First-principles data

Within GGA-PBEsol, SnSiC2 in #186 is found to have a theoretical minimum direct band gap of 2.227 eV.

Within GGA-PBE, a sheet of GeBiInTe4 is found to have a theoretical minimum direct band gap of 0.712 eV.

InGaScAlO6 in #146 (uniaxial strain ∥ [0001]: -3%) was studied in DFT-LDA, where its theoretical minimum direct band gap equals 2.845 eV.

InGaSe2 in #187 was studied in GW (G0W0@PBE), where its theoretical minimum direct band gap equals 1.382 eV.

ZnSnO3 (zinc metastannate) in #12 (shear strain of +1.5% between the [100] and [010] directions) was studied in GGA-PBE, where its theoretical minimum direct band gap equals 0.698 eV. In the lab, unstrained ZnSnO3 (R-3) shows an optical gap of 3.7 eV (at an unstated temperature, by optical absorption).

Within GW (G0W0@PBE), KNbO3 in P4mm is found to have a theoretical minimum direct band gap of 3.720 eV.

SnS2 (tin disulfide) in #122 (shear strain of +3.6% between the [001] and [110] directions) was studied in PBE0@PBE, where its theoretical minimum direct band gap equals 3.186 eV. Measurements on unstrained SnS2 (P-3m1) find a smallest direct gap of 2.88 eV (optical measurement).

A sheet of Hf3Se5Te was studied in PW91, where its theoretical minimum direct band gap equals 0.426 eV.

Within HSE06@PBE, Hf3ZrO8 in I-42m is found to have a theoretical minimum direct band gap of 6.455 eV.

ZnO in P42/mnm was studied in GW (G0W0@PBE), where its theoretical minimum direct band gap equals 1.814 eV. Experiment gives ZnO (wurtzite, P63mc) a band gap of 3.2 eV.

Within GW (G0W0@PBE), MgZn2O3 in #156 is found to have a theoretical minimum direct band gap of 2.603 eV. When MgZn2O3 (alloy, P63mc) is measured, the band gap is 3.99 eV (film, optical transmission).

NaInI2O6 in #7 (+0.75% biaxial strain parallel to (001)) was studied in HSE06@PBE, where its theoretical minimum direct band gap equals 1.976 eV.

LiNbO2 in P63/mmc (-1% biaxial strain in the (11-20) plane) was studied in HSE06@PBE, where its theoretical minimum direct band gap equals 2.325 eV.

Mg2GeSnO6 in #9 (+1.5% biaxial (100) strain at constant perpendicular cell length) was studied in GGA-PBE, where its theoretical minimum direct band gap equals 2.088 eV.

K2SnAs2 in Ibam was studied in HSE06@PBE, where its theoretical minimum direct band gap equals 1.696 eV.

GaAl3B2As6 in #8 (-0.5% biaxial strain parallel to (001)) was studied in HSEsol, where its theoretical minimum direct band gap equals 1.000 eV.

Within RPBE, ScAlO3 (scandium aluminate) in #161 is found to have a theoretical minimum direct band gap of 4.870 eV.

Within GGA-PBE, SiGe in R-3m is found to have a theoretical minimum direct band gap of 0.809 eV.

YAlO3 (yttrium orthoaluminate) in #148 was studied in RPBE, where its theoretical minimum direct band gap equals 4.915 eV.

In8TeSeS6 in Cm was studied in GGA-PBE, where its theoretical minimum direct band gap equals 1.450 eV.

Within HSE06 hybrid DFT, MgTiSe3 in #8 is found to have a theoretical minimum direct band gap of 0.504 eV.

Within PBE0@PBE, CaPbTe2 in #123 (+0.8% biaxial strain parallel to (001)) is found to have a theoretical minimum direct band gap of 2.056 eV.

Within HSE03, SrCaHf2O6 in #225 is found to have a theoretical minimum direct band gap of 5.032 eV.

Within PBE+D3, Zn2SSe in #156 is found to have a theoretical minimum direct band gap of 1.537 eV.

NaSbF6 (sodium hexafluoroantimonate) in #225 (uniaxial strain ∥ [110]: +1.6%) was studied in RPBE, where its theoretical minimum direct band gap equals 4.883 eV.

Ge2Sb2S5 in #164 was studied in GGA-PBE, where its theoretical minimum direct band gap equals 0.375 eV.

GaAlN2 in P3m1 (+1.5% biaxial strain in the (11-20) plane, other dimensions held) was studied in r2SCAN meta-GGA, where its theoretical minimum direct band gap equals 3.083 eV.

Within r2SCAN meta-GGA, BePbSSe in #160 is found to have a theoretical minimum direct band gap of 2.533 eV.

Within r2SCAN meta-GGA, WMoS2Se2 in P-6m2 is found to have a theoretical minimum direct band gap of 1.207 eV. Experiment gives WMoS2Se2 (alloy, P63/mmc) an optical gap of 1.74 eV (nanostructure, UV-Vis absorbance).

CdSiN2 in #156 was studied in B3LYP, where its theoretical minimum direct band gap equals 1.032 eV.

Within HSE06@PBE, YBi2O4Cl in #123 (uniaxial strain ∥ [001]: +2.25%) is found to have a theoretical minimum direct band gap of 2.960 eV.

Within SCAN, GaBN2 in #156 is found to have a theoretical minimum direct band gap of 3.589 eV.